First-principles data

According to SCAN, CoMg [P4/mmm] has an electronic DOS in a window of about ±0.2 eV centered on the Fermi energy of 0.316 states/eV per atom, an average electron speed at the Fermi level of 5.586 10⁵ m/s, a degree of spin polarisation around EF of -7.61 % and a largest on-site spin moment of 1.398 μ_B. According to TM, InPd₂Zr [Fm-3m] has a ΔHf of -0.73 eV/atom. At the HSE06 level, AuLaN [P4/nmm] shows a mean atomic volume of 18.3 A^3/atom. According to r²SCAN, AlFe₂Mn [Fm-3m] (at the lattice parameters of MnFe₂Ga) has a mean NN distance of 2.526 angstrom and a ⟨dNN⟩ (Al site, 8-fold coordination) of 2.526 angstrom. At the r²SCAN level, AlCu₄Zn [C2/m] (+1.5% (100) biaxial strain) (remark: doubtful: it relaxed to a cell whose proportions differ from the given one's by over 8%) shows a lowest ω_opt(Γ) (< 0 if imaginary) of 111.7 cm⁻¹. According to HSE12s, KRbSe [Pnma] has a polycrystalline shear wave velocity of 1.701 km s⁻¹ and an elastic Debye temperature θD of 170.3 K. According to PET-OMat-S (machine-learned potential), Na2YAgI5Br [P1] has a mean atomic volume of 39.7 A^3/atom. According to r²SCAN, B₂C₂Mg [Pnnm] ([010]–[001] shear strain: +3.6%) has an ε(0) of 12.1. According to PBEsol, CaO₃ [Aea2] has a polycrystalline shear wave velocity of 2.953 km s⁻¹ and an elastic Debye temperature θD of 432.4 K. According to HSE06, Al₂CuNiPt₂ [R3m] has a mean atomic volume of 16.2 A^3/atom. According to rigid-ion Morse (force field), Mg₃O₄Zn [Cmmm] (+1% (001) biaxial strain) has a strain energy per atom of 2.013 meV/atom and a direction-averaged in-plane stress σip (positive for tension) of 3.381 GPa. According to MS2, InN₄Sc₂Y [P2/m] has a calculated band gap Eg of 1.12 eV. At the r²SCAN level, GaTi₂ [Immm] shows a calculated band gap Eg of 0.00 eV. According to PET-OMat-S (machine-learned potential), Al₄Cu₃Rh [Cmmm] has a lowest ω_opt(Γ) (< 0 if imaginary) of 49.11 cm⁻¹. Experimentally, Si0.75Ge0.25 (diamond-type random alloy, Fd-3m) has a highest zone-centre phonon of 502 cm⁻¹ (film, 300 K, Raman scattering). According to r²SCAN, GeSi3 [Pmmn] (remark: without LO-TO splitting) has a highest phonon wavenumber at q = 0 (without LO–TO splitting) of 506 cm⁻¹. According to HSE06, CuHf₄Pt [P4/mmm] (remark: without LO-TO splitting) has a highest phonon wavenumber at q = 0 (without LO–TO splitting) of 174 cm⁻¹.